Simulation summary

crystal  symmetry  case  measured  method  remark  result
Cs2AgSbCl6 double perovskite  -  +5.4% shear strain between [110] and [001]  -  PBEsol  -  calculated smallest direct gap 2.172 eV
InGaSe2  No. 160  -  -  PBE+D3  -  hole mass (harmonic mean over directions) 0.124 m_e
CePdSn  No. 216  -  CePdSn (Pnma): volume = 23.61 Å³/atom (diffraction)  LDA  -  volume 23.6 Å³ per atom
GeSiO4  No. 150  -0.8% biaxial strain in the (0001) plane  -  r²SCAN  doubtful  hole mass (harmonic mean over directions) 2.156 m_e
Zr3Co2Ni2Si5  No. 25  on the lattice of Ti3Co2Ni2Si5  -  AM05  -  density of states within about 0.4 eV of the Fermi level 0.351 states/eV per atom
Li2SrTa2S7  No. 139  at 2 GPa  -  PBE  doubtful: the average over energy may be far from the value at the Fermi level itself, and can even change the other way  density of states within about 0.4 eV of the Fermi level 0.145 states/eV per atom
MnTiAsP  No. 156  -  -  MACE-MPA-0 (machine-learned potential)  -  bulk modulus 62 GPa
Al3PAsSb  P3m1  on the lattice of Ga3PAsSb  -  MACE-MPA-0 (machine-learned potential)  -  bulk modulus 65 GPa
MoB-type WB  -  -  -  r2SCAN+rVV10  -  density of states within about 0.2 eV of the Fermi level 0.280 states/eV per atom
MoSeTe  No. 187  P-6m2 order with 0% unlike pairs  -  PBE+D3(BJ)  -  volume 21.8 Å³ per atom
Ta2W3  No. 69  -1% uniaxial strain along [100]  -  PBEsol  -  lattice constant a 3.148 Å; lattice constant b 4.572 Å; lattice constant c 22.69 Å; density 18.58 g/cm³; mean distance to the nearest neighbour 2.729 Å; shortest distance from Ta to its first shell of neighbours 2.770 Å
GaVO2Se2  No. 187  -  -  PBE+D3(BJ)  -  spin polarisation near the Fermi level -45.52 %; largest spin moment on one atom 0.415 μB
orthorhombic CaCl2  Pnnm  -  volume = 28.09 Å³/atom (diffraction)  optB88-vdW  -  volume 27.5 Å³ per atom
CsPbBrCl2 perovskite  No. 123  +0.75% uniaxial strain along [001]  -  PBEsol  -  hole mass (harmonic mean over directions) 0.165 m_e; energy relative to the unstrained cell 0.284 meV/atom; uniaxial stress, positive in tension 0.380 GPa
Sc4AlN5  No. 139  -  -  PET-MAD-S 1.6+D3(BJ) (machine-learned potential)  -  shear modulus (Hill average) 179.5 GPa; Young's modulus (Hill average) 418.9 GPa; elastic constant C11 452.0 GPa; elastic constant C12 69.68 GPa; elastic constant C13 101.5 GPa; elastic constant C33 436.6 GPa
LaFeSc2O6  No. 121  -  -  PBEsol  not the ground state  volume 12.0 Å³ per atom